At the DFT (r2SCAN) level, In2Ga3Sc3N8 (space group Pm) shows a hole effective mass mh* harmonically averaged over directions of 0.827 m_0.

According to DFT (PBE), SbB2P3 (space group P3m1) has a volume of 15.9 Å3/atom.

At the DFT (PBEsol) level, CsMoO3 (space group Pm-3m) (remark: doubtful) shows a formation enthalpy of -1.91 eV/atom.

According to SevenNet-0+D3(BJ) (machine-learned potential), Na3AlSiSe (space group Ima2) has a compression modulus of 28 GPa.

According to DFT (PBEsol), ZrNi4As2 (space group P42/mnm) ((001)-plane biaxial strain: +1%) has a lattice strain perpendicular to the (001) planes of -1.017 %.

At the DFT (LDA) level, WAsI (space group Pm) shows a N(E) within ~0.4 eV of EF of 0.508 states/eV per atom.

According to PBEsol+D3(BJ), NaO (space group P4/mmm) (remark: doubtful: it includes the strain energy of another functional's geometry) has an E − E(P-62m) of 404.1 meV/atom.

At the GFN1-xTB (tight binding) level, SiC (space group P3m1) shows a hole effective mass mh* harmonically averaged over directions of 0.940 m_0. In the lab, SiC (phase not stated) shows a hole mass of 1 m_e.

According to DFT (PBEsol), a nanosheet of ordered InSe0.5S0.5 has a formation enthalpy of -0.51 eV/atom.

At the DFT (PBE) level, ordered Al0.5In1.5O3 (space group R3) shows a calculated electronic band gap of 1.82 eV.

At the DFT (LDA) level, ordered Hf0.75Zr0.25S2 (space group C2/m) shows a calculated electronic band gap of 0.63 eV.

At the DFT (PBE) level, PtCu5Al2 (space group R-3m) shows a volume of 13.0 Å3/atom.

At the DFT (PBEsol) level, ordered Si0.5Ge0.5 (space group P63/mmc) shows a N(E) within ~0.2 eV of EF of 0.373 states/eV per atom and an average Fermi velocity of 11.10 10⁵ m/s.

At the PET-OMAD-S (machine-learned potential) level, hcp Hf (uniaxially strained by +1% along [11-20]) shows a volume of 21.8 Å3/atom. Experiment gives unstrained Hf (P63/mmc) a volume of 22.38 Å³/atom (diffraction).

According to DFT (PBEsol), KScSn2O6 (space group P4/mmm) has a formation enthalpy of -1.92 eV/atom.

According to DFT (PBEsol), L10 NiFe (space group P4/mmm) has a density ρ of 8.837 g cm⁻³ and a mean NN distance of 2.468 angstrom. As measured, NiFe (tetrataenite, P4/mmm) has a density of 8.28 g/cm³.